DFT (LDA) gives fergusonite YNbO4 (C2/c) a volume of 12 Å³ per atom. As measured, YNbO4 (C2/c) has a volume of 12.22 Å³/atom (diffraction).
DFT (LDA) gives Sr6SnPbNF (F-43m) a volume of 27 Å³ per atom.
DFT-HSE06 predicts that Ga3Al2BAs6 (P3m1) has a volume of 21 Å³ per atom.
r2SCAN+rVV10 predicts that diantimony triselenide (Sb2Se3) (P-3m1) has a volume of 28 Å³ per atom. As measured, Sb2Se3 (Pnma) has a volume of 27.09 Å³/atom (diffraction).
GFN1-xTB (tight binding) gives InGa4N5 (indium gallium nitride) (I-4m2) a volume of 14 Å³ per atom.
r2SCAN+D3(BJ) predicts that Si2STeSe2 (Cm) has a volume of 30 Å³ per atom.
HSE06+D3(BJ) gives C4F12P2 (P-1) (at 1.5 GPa) a volume of 13 Å³ per atom.
DFT (LDA) gives Tl3BiSe3 (thallium bismuth selenide) (R3m) a volume of 29 Å³ per atom.
DFT (LDA) gives KTlPb2Cl6 (potassium thallium lead chloride) (R3) ((10-10) biaxial strain, ε = +2%) a volume of 30 Å³ per atom.
DFT-PBEsol gives intermetallic Nb4Pd (C2/m) a volume of 17 Å³ per atom.
DFT-HSE06 predicts that intermetallic NiZnGa (Pmmm) has a volume of 15 Å³ per atom.
DFT-r2SCAN predicts that Cs2KSbF6 (Fm-3m) has a volume of 21 Å³ per atom.
SG4 gives Ba4P2O (Cmce) a volume of 30 Å³ per atom.
DFT-HSE06 predicts that CsCu2F3 (cesium copper fluoride) (Immm) has a volume of 18 Å³ per atom.
MS1 predicts that A15 Mo3Al has a volume of 15 Å³ per atom.
DFT-PBEsol gives Nb5RuCN5 (P3m1) a volume of 11 Å³ per atom.
r2SCAN+D3(BJ) predicts that Au2BrI (P-421m) (at 1 GPa) has a volume of 29 Å³ per atom.
r2SCAN-L predicts that strontium tin oxide (SrSnO3) (R-3c) has a volume of 13 Å³ per atom. In experiments on SrSnO3 (Pnma), the volume is 13.13 Å³/atom (diffraction).
DFT-PBEsol gives BaZn2O3 (barium zinc oxide) (Immm) a volume of 13 Å³ per atom.
PET-OMat-S (machine-learned potential) gives Hf3Sb (hafnium antimonide) (Pm-3m) a volume of 22 Å³ per atom.
DFT-r2SCAN gives CsH2N (Cm) a volume of 19 Å³ per atom.
optB86b-vdW gives Cs2MgPbSe2S2 (C2) a volume of 31 Å³ per atom.
DFT-PBEsol gives intermetallic TaV4 (I4/m) a volume of 14 Å³ per atom.
DFT-PBEsol predicts that Pb2CdS3 (P-3m1) has a volume of 24 Å³ per atom.
CHGNet 0.3.0 (machine-learned potential) gives tin niobate (SnNb2O6) (C2/c) a volume of 14 Å³ per atom. Experiment gives it a volume of 12.87 Å³/atom (diffraction).
CHGNet 0.3.0 (machine-learned potential) predicts that InGaAsSb (Pmm2) has a volume of 30 Å³ per atom.
DFT-PBEsol predicts that Pd6SnPb (Fm-3m) has a volume of 16 Å³ per atom.
PET-MAD-S 1.6+D3(BJ) (machine-learned potential) gives TiSn2C3 (P63mc) a volume of 15 Å³ per atom.
DFT-r2SCAN predicts that Cd4Hg3S6Se (R3m) (pressure: 1 GPa) has a volume of 26 Å³ per atom.
MACE-MPA-0 (machine-learned potential) gives Sr4Zn3HgAs4 (strontium zinc mercury arsenide) (P1) a volume of 27 Å³ per atom.
DFT-r2SCAN predicts that KNaBa2Br6 (R3) (-0.75% biaxial strain in the (0001) plane) has a volume of 39 Å³ per atom.
MACE-MPA-0+D3(BJ) (machine-learned potential) predicts that Ba2GaNbO6 (barium gallium niobium oxide) (Fm-3m) has a volume of 13 Å³ per atom.